{"formula": "cubic double perovskite WZnBa2O6", "case": "at the r2SCAN geometry", "xc": "r²SCANh", "calculated bandgap [eV]": 4.26}
{"formula": "Na2ZnSn2S6", "sg": "Fdd2", "xc": "HSE06, corrected for spin-orbit coupling", "calculated bandgap [eV]": 2.86, "measured": "band gap = 2.71 eV (orthorhombic)"}
{"formula": "jadarite (LiNaHSiB3O8)", "xc": "revPBE+D3", "calculated bandgap [eV]": 5.63}
{"formula": "AgIO3", "sg": "Pca2_1, orthorhombic", "xc": "r²SCANh", "calculated bandgap [eV]": 3.67, "measured": "band gap = 3.4 eV (approximate value)"}
{"formula": "Ba6SbB3S12", "sg": "P2_1/c, monoclinic", "xc": "r²SCAN0", "calculated bandgap [eV]": 4.30}
{"formula": "ZnDyCsTe3", "sg": "Cmcm, orthorhombic", "case": "after r2SCAN+rVV10 structural relaxation", "xc": "LC-ωPBE", "remark": "4f levels left out", "calculated bandgap [eV]": 6.34, "measured": "band gap = 2.12 eV (approximate value)"}
{"formula": "HoN", "sg": "Fm-3m, cubic", "case": "at the r2SCAN geometry", "xc": "LC-ωPBE", "remark": "4f levels left out", "calculated bandgap [eV]": 5.49, "measured": "HoN (Fm-3m): smallest direct gap = 1.48 eV (film, optical spectroscopy)"}
{"formula": "helvine (Mn4Be3Si3O12S)", "xc": "r²SCAN0", "calculated bandgap [eV]": 5.85}
{"formula": "bixbyite-type Tm2S3", "xc": "DFT-PBE", "remark": "4f levels left out", "calculated bandgap [eV]": 2.28, "measured": "Tm2S3 (cubic): band gap = 2.43 eV"}
{"formula": "Sr2SnS3F2", "sg": "Pnma", "case": "on the r2SCAN structure", "xc": "HSE06 with spin-orbit coupling", "calculated bandgap [eV]": 3.18, "measured": "Sr2SnS3F2 (orthorhombic): band gap = 3.06 eV"}
{"formula": "Ta2Tl4S11", "sg": "P-1, triclinic", "case": "after r2SCAN+rVV10 structural relaxation", "xc": "PBE0", "calculated bandgap [eV]": 2.82}
{"formula": "α-Zn3P2", "sg": "P4_2/nmc, tetragonal", "case": "at the r2SCAN geometry", "xc": "G₀W₀@HSE06", "calculated bandgap [eV]": 1.42, "measured": "band gap = 1.5 eV (300 K, direct)"}
{"formula": "RbH2PO4", "sg": "I-42d", "xc": "AM05", "calculated bandgap [eV]": 5.60}
{"formula": "wittichenite Cu3BiS3", "xc": "RPBE", "calculated bandgap [eV]": 0.85, "measured": "optical gap = 1.4 eV (direct forbidden Tauc fit, optical absorption)"}
{"formula": "Sr(OH)2", "sg": "Pnma", "xc": "DFT (r2SCAN)", "calculated bandgap [eV]": 4.78}
{"formula": "NiLaO2", "sg": "P4/mmm, tetragonal", "xc": "optB86b-vdW", "calculated bandgap [eV]": 0.00}